Calculated properties

crystal & symmetry & case & theory & remark & cell volume per atom [Å3/atom] & expt. \\
\hline
AlBNP & P3m1, No. 156 & -1.5% (0001) biaxial strain & DFT (r2SCAN) & - & 11.2 & - \\
In3P2As & Pmn21, No. 31 & - & PET-OMAD-S (machine-learned potential) & - & 26.3 & - \\
titanium carbide Ti4C & I41/amd, No. 141 & - & DFT-PBEsol & - & 14.0 & - \\
Mn-Fe-Al compound MnFeAl4 & P4/mmm, No. 123 & - & SOGGA & - & 12.7 & - \\
Sr-Pt-Zn-In compound SrPt2ZnIn & I-4m2, No. 119 & - & r2SCAN+SOC & - & 21.3 & - \\
ordered Sr0.5Ca0.5GeSe2 & P2/m, No. 10 & - & WC & - & 25.3 & - \\
D019 Fe3Ga & - & +1.6% (10-10) biaxial strain & hybrid DFT (HSE06) & doubtful & 13.3 & unstrained Fe3Ga (Pm-3m): volume 12.45 Å³/atom (diffraction) \\
Hf-Ni-Al compound HfNiAl5 & P4/mmm, No. 123 & - & MS2 & - & 15.9 & - \\
V3Al & Pm-3n & - & GAM & - & 13.9 & - \\
ZrAuIn2 & P4/mmm & - & SCAN & - & 20.2 & - \\
Pd-Cu-In compound PdCuIn2 & Fm-3m, No. 225 & - & DFT (r2SCAN) & - & 17.1 & - \\
Rh-Pt-Al compound RhPt2Al4 & R-3m, No. 166 & - & optPBE-vdW & - & 15.5 & - \\